Computed values

Within GW (G0W0 from r²SCAN), ScHfTaO6 in P42nm (+1.5% uniaxial strain along [100]) is found to have a calculated lowest direct bandgap of 5.347 eV.
Within HISS, Hg4Mg2SeTe5 in Cm is found to have an electron band mass of 0.08 m_e.
VRhZn in P4/nmm ((001) plane strained biaxially by -3%, remaining dimensions unchanged) was studied in r²SCAN+D3(BJ)-ATM, where its total energy per atom referenced to zero strain equals 37.52 meV atom⁻¹ and its mean biaxial stress (tension positive) equals -16.22 GPa.
Within r2SCAN meta-GGA, Li2InGaSe4 in I-4 (at a pressure of 3 GPa) is found to have a calculated band-gap energy of 2.58 eV.
H5NCl2 in Imm2 was studied in DFT-LDA, where its formation energy from the elements equals -0.92 eV/atom.
Within AM05, Cs2CaCd2S4 in C2/m (+2.4% strain applied along the [100] axis) is found to have a total energy per atom referenced to zero strain of 1.608 meV atom⁻¹ and a uniaxial stress (tension positive) of 0.821 GPa.
Within r2SCAN meta-GGA, Nb2Co2GaBi in I-42d is found to have a calculated band-gap energy of 1.10 eV.
Within r2SCAN meta-GGA, fluorite-type PtGa2 in Fm-3m (+1% strain applied along the [001] axis) is found to have a volume per atom of 17.4 Å3/atom. In the lab, unstrained PtGa2 (Fm-3m) shows a volume of 17.21 Å³/atom (diffraction).
Within DFT-LDA, pyrite-type platinum dibismuthide in Pa-3 is found to have a volume per atom of 24.6 Å3/atom. When PtBi2 (Pa-3) is measured, the volume is 25.09 Å³/atom (diffraction).
GeBiTe3 in R-3 was studied in rVV10 (remark: doubtful: the gap is so narrow that the bands may be crossed or inverted), where its calculated band-gap energy equals 0.04 eV.
LiHfNO in Pmmn was studied in DFT (PBEsol), where its volume per atom equals 10.6 Å3/atom.
kesterite MgCu2SnSe4 was studied in PET-OMAD-S (machine-learned potential), where its volume per atom equals 23.6 Å3/atom.